Computed values

tetragonal cadmium(II) telluride [P4/nmm] / r2SCAN+rVV10 / shear modulus 13 GPa / Young's modulus 32 GPa [measured: CdTe (F-43m): shear modulus = 14 GPa (polycrystal, 298 K), Young's modulus = 36.5 GPa (polycrystal, 298 K, hot-pressed Irtran)]
PrOs2 [Ama2], (110) surface / r2SCAN+rVV10 / work function 3.2 eV
V5S8 [C2/m] / r²SCAN / shear modulus 43 GPa / Young's modulus 102 GPa
cubic IrOsVMg [F-43m], (331) facet / r²SCAN / surface energy 2.9 J/m2
orthorhombic AlW₂GeSi₂ [Aem2] / r²SCAN / shear modulus 155 GPa / Young's modulus 371 GPa
Tl8TiO6 [R-3] / r2SCAN+rVV10 / formation energy -1.2 eV/atom
triclinic Sr₃₂Ge₈N₃₁H [P1] / r2SCANh / formation energy -0.7 eV/atom
rhombohedral Sn₄SbTe₂ [R-3m], (0001) facet / learned potential, on a structure that it relaxed and DFT didn't / adsorption energy of O by a learned potential, on a structure that it relaxed and DFT didn't 1.75 eV / adsorption energy of H2O by a learned potential, on a structure that it relaxed and DFT didn't -0.14 eV / adsorption energy of O less that of H2O by a learned potential, on a structure that it relaxed and DFT didn't 1.89 eV
cubic palladium monoxide [Fm-3m] / r²SCAN / bulk modulus 187 GPa
pyrite copper disulphide / r²SCAN / volume 16 Å³/atom [measured: volume = 16.17 Å³/atom (diffraction)]
Co2ZnSb [P-3m1] / r²SCAN / volume 17 Å³/atom
tetragonal Pd₂Ir₃Ta [P4mm], (001) facet / r²SCAN / surface energy 1.6 J/m2
rhombohedral Sn₃Sc₁₄N₁₃ [R-3m] / r2SCAN+rVV10 / shear modulus 120 GPa / Young's modulus 289 GPa
orthorhombic Ti₂HfO₆ [Fddd] / r2SCAN+rVV10 / magnetic moment 0.0 μB/atom
monoclinic Al₄Ge₃O₁₂ [C2/c] / r²SCAN / shear modulus 103 GPa / Young's modulus 253 GPa
γ-lithium orthothiophosphate / HSE / calculated band gap 4.0 eV